[DFT (r2SCAN)] AlCuNb (#38): line resistivity at 8 nm linewidth and 300 K (square cross-section, r2SCAN with any spin-orbit coupling correction) = 55.7 μΩ-cm, r2SCAN Drude scattering time τ of electrons at 300 K, including any SOC correction = 14.9 fs, phonon-limited resistivity at 77 K from the Ziman formula (r2SCAN, including any spin-orbit correction) = 7.75 μΩ-cm, plasma energy ħω_p calculated with r2SCAN, including any SOC shift = 2.34 eV, (1/ρ)(dρ/dT) of the phonon-limited resistivity at 300 K in r2SCAN with any SOC correction = 0.375 % per K, ρ_max/ρ_min over crystal directions = 2.23
[Boltzmann equation in r²SCAN+U] LaMoO3 (#62), temperature: 300: average frequency-normalised phonon broadening at 300 K from r2SCAN+U Boltzmann transport calculations = 2.21 %, coherence fraction κC/κL at 300 K (r2SCAN+U, BTE) = 7.10 %
[hybrid DFT (HSE06)] O8Pb2Ti3 (#36): calculated direct band gap = 3.83 eV
[r²SCAN+rVV10] CTeY2 (#194): Λ50 at 300 K (phonon BTE, r2SCAN) = 17.4 nm, fractional four-phonon contribution to the inverse lifetime of heat-carrying phonons at 300 K from Boltzmann transport theory at the r2SCAN level = 5.9 %
[HSEsol] Be4CdTe5 (#119): calculated energy band gap = 2.3 eV
[DFT (r2SCAN)] wolframite-type ScTaO4 (P2/c): density = 6.89 g cm⁻³, formation energy ΔEcp relative to the most competing phases = -71 meV per atom, cohesive energy per atom = 7.37 eV atom⁻¹
[DFT (r2SCAN)] Bi2Li4O5 (#2): density = 6.15 g cm⁻³, formation energy ΔEcp relative to the most competing phases = 29 meV per atom, cohesive energy per atom = 3.97 eV atom⁻¹
[DD-r²SCANH with spin-orbit coupling] beta-MgMoO4: calculated energy band gap = 6.8 eV [observed: optical gap 4.97 eV (the energy at which the edge's Urbach tails converge, from 100 to 500 K, by optical absorption, on a single crystal)]
[r²SCAN, with HSE06's ε∞] NiO10Te2V2 (#2): static dielectric constant = 22
[r²SCAN+rVV10] PPdTm (#62), (2 1 0) face: γ_surf = 1.3 J/m2
[r²SCAN+rVV10] Cs3LaBi2O6 (P-3m1): largest eigenvalue of κ_lat (r2SCAN, phonon BTE, T = 300 K) = 2.36 W m⁻¹ K⁻¹
[hybrid DFT (HSE06)] CaIn2P2 (#194): magnetization M = 0.0 μB per atom
[hybrid DFT (HSE06)] Ba3La4O9 (#146): magnetization M = 0.0 μB per atom
[r²SCAN+rVV10] C2O6RbSm (#15) (remark: 4f levels left out): calculated energy band gap = 4.9 eV
[HSE06 with independent particles] Al2GeTe (#122): HSE06 high-frequency dielectric constant in the independent-particle approximation = 9.27, optical absorption coefficient at 248 nm (HSE06 bands) = 140.14 per μm
[Boltzmann equation in r²SCAN] As3Ge3Rb (#62): wave-like tunneling fraction of the lattice thermal conductivity at 300 K calculated with r2SCAN = 4.40 %, lattice thermal conductivity anisotropy ratio κ_max/κ_min at 300 K (BTE, r2SCAN) = 12.95, smallest eigenvalue of the κL tensor at 300 K (r2SCAN-BTE) = 0.35 W m⁻¹ K⁻¹, mean fractional phonon linewidth ⟨Γ/ω⟩ at T = 300 K from r²SCAN = 1.5 %, average κL at 300 K (BTE, r2SCAN) = 1.91 W m⁻¹ K⁻¹
[r²SCAN+D4] GaS2 (P-1): density = 3.31 g cm⁻³, formation energy ΔEcp relative to the most competing phases = 120 meV per atom
[DFT-PBEsol] PrMgGa (P-62m): enthalpy of formation = -0.5 eV atom⁻¹
[Meep, on r²SCAN+rVV10 with the gap of HSE06] As4BeCdSn2 (#121): wire-grid polarizer extinction ratio at 365 nm = 23.9 dB, WGP transmission T (λ = 365 nm) = 67 %
[hybrid DFT (HSE06)] ordered GaSb0.5P0.5 (#115): calculated energy band gap = 0.8 eV
[Boltzmann equation in r²SCAN] Ba3Ga3NbSi2O14 (P321): coherence fraction κC/(κP + κC) at 300 K from r2SCAN BTE calculations = 14.00 %, lattice thermal conductivity anisotropy ratio κ_max/κ_min at 300 K (BTE, r2SCAN) = 1.50, smallest eigenvalue of the κL tensor at 300 K (r2SCAN-BTE) = 2.37 W m⁻¹ K⁻¹, mean fractional phonon linewidth ⟨Γ/ω⟩ at T = 300 K from r²SCAN = 2.5 %, average κL at 300 K (BTE, r2SCAN) = 2.76 W m⁻¹ K⁻¹
[r²SCAN+rVV10] InSbSeZn (#160) (remark: without scattering by electrons): lattice thermal conductivity κa at 300 K from r2SCAN BTE calculations = 3.78 W m⁻¹ K⁻¹, b-axis lattice thermal conductivity at 300 K from the Boltzmann transport equation with r2SCAN = 3.78 W m⁻¹ K⁻¹, phonon thermal conductivity along the c axis at 300 K from r2SCAN Boltzmann transport calculations = 3.79 W m⁻¹ K⁻¹, directionally averaged lattice thermal conductivity κl at 300 K for a monoisotopic composition (Peierls–Boltzmann equation, r2SCAN) = 3.80 W m⁻¹ K⁻¹, largest eigenvalue of κ_lat (r2SCAN, phonon BTE, T = 300 K) = 3.79 W m⁻¹ K⁻¹
[DFT (r2SCAN)] rock-salt BiSc (#225): K0 = 64 GPa
[r²SCAN+U] kagome-staircase Mn3O8V2 (remark: without scattering by spins): BTE-calculated LTC along the a axis at 300 K using r2SCAN+U = 4.01 W m⁻¹ K⁻¹, b-axis κL at 300 K from the phonon BTE with r2SCAN+U = 3.68 W m⁻¹ K⁻¹, c-axis lattice thermal conductivity at 300 K from the Boltzmann transport equation with r2SCAN+U = 4.53 W m⁻¹ K⁻¹, maximum directional κL at 300 K from the r2SCAN+U phonon Boltzmann transport equation = 4.53 W m⁻¹ K⁻¹, average κL at 300 K without isotope scattering (r2SCAN+U, phonon BTE) = 4.08 W m⁻¹ K⁻¹